When bismuth indium sulfide (BiInS3) (space group #36) is calculated with DD-RSH-CAM with spin-orbit coupling, the theoretical band gap is 1.83 eV. In experiments on BiInS3 (Pnma), the band gap is 1.3 eV (film, 500 nm, optical absorption).
When the Tb-Mg-Pt compound Tb2MgPt2 (space group #127) is calculated with DFT (r2SCAN) (remark: 4f moments left out), the magnetic moment is 0.00 μB per atom.
We ran DFT (r2SCAN) on praseodymium palladium platinum boride (PrPd2PtB) (space group #99) and found that its bulk modulus is 155 GPa.
When chalcopyrite magnesium silicon phosphide is calculated with DFT (r2SCAN), the density is 2.28 g/cm³, the energy above competing phases is -77 meV/atom and the cohesive energy is 3.82 eV/atom. In experiments on it, the density is 2.29 g/cm³ (chalcopyrite, from lattice constants).
When perovskite barium hafnium sulfide(121) surface is calculated with r²SCAN+rVV10, the surface energy is 0.84 J/m².
We ran the study of adsorption in the RPA (on RPBE's orbitals and r²SCAN+rVV10's structures) on the (10-14) surface of CaCdO2 (space group R-3m) (sites: 1) and found that its adsorption energy of CO in the RPA is 0.25 eV.
We ran DFT (r2SCAN) on B2 RhY(111) surface and found that its work function is 3.28 eV.
When alpha-titanium aluminum carbide 312 is calculated with DFT-PBEsol, the bulk modulus is 168 GPa. Experimentally, it has a bulk modulus of 165 GPa (sound velocities).
We ran hybrid DFT (HSE06) on Sr3GeO (space group #62) and found that its theoretical band gap is 0.73 eV.
When ZnCu2SiTeS3(001) surface (space group #8) is calculated with r²SCAN+rVV10, the surface energy is 0.58 J/m².
We ran DFT (r2SCAN) on Al4GeS4 (space group F-43m) and found that its shear modulus is 17 GPa and its Young's modulus is 43 GPa.
When the (001) facet of barium copper silicide (Ba2Cu5Si4) (space group #12) (slab: large) is calculated with the study of adsorption in BEEF-vdW (on RPBE's structures), the spread of the adsorption energy of H2O over BEEF-vdW's ensemble is 0.18 eV, the spread of the adsorption energy of NH3 over BEEF-vdW's ensemble is 0.21 eV and the spread of the adsorption energy of H2O less that of NH3 over BEEF-vdW's ensemble is 0.04 eV.
We ran r²SCANh on SnHgCuAgSe4 (space group #82) and found that its theoretical band gap is 0.33 eV.
When the (011) facet of iron tantalum sulfide (FeTa2S6) (space group #8) (NM calculation) is calculated with r²SCAN+rVV10 (remark: may be polar), the surface energy is 0.81 J/m².
When calcium magnesium titanium oxide (CaMgTi2O6) (space group #26) is calculated with hybrid DFT (HSE06), the theoretical least direct gap is 4.17 eV.
We ran DFT-PBEsol on the Sc-Mn-Al compound ScMn2Al5 (space group #139) and found that its formation energy is -0.33 eV per atom.
We ran G0W0 from r²SCAN (with r²SCAN's spin-orbit coupling added) on BiOS (space group #139) and found that its theoretical least direct gap by G0W0 with spin-orbit coupling is 1.59 eV and its theoretical excess of the least direct gap over the band gap by G0W0 with spin-orbit coupling is 0.57 eV.
When ZrSrTeO6 (space group #149) is calculated with r²SCAN, of the electrons alone, at long wavelengths, the birefringence is 0.231 and the refractive index is 1.845.
When indium bismuth antimonide (In2BiSb) (space group #115) is calculated with r²SCAN+rVV10, the bulk modulus is 42 GPa.
When Ti9C2N4(10-12) surface (space group #165) is calculated with the study of adsorption in HSE06 (starting from r²SCAN's structures), the adsorption energy of H by HSE06 is -1.23 eV, the adsorption energy of N by HSE06 is -2.16 eV and the adsorption energy of H less that of N by HSE06 is 0.93 eV.
We ran DFT (r2SCAN) on the (132) surface of NdMg5Ni (space group Cmcm) (no spin) and found that its work function is 3.41 eV.
When magnesium manganese oxide (Mg2Mn3O8) (space group #186) is calculated with hybrid DFT (HSE06), the formation energy is -2.04 eV per atom.
When MAX-phase GaV2N is calculated with DFT-PBEsol, the bulk modulus is 190 GPa.
When chalcopyrite BeSiAs2 (space group I-42d) is calculated with DFT (r2SCAN), the electronic permittivity by r2SCAN is 9.62.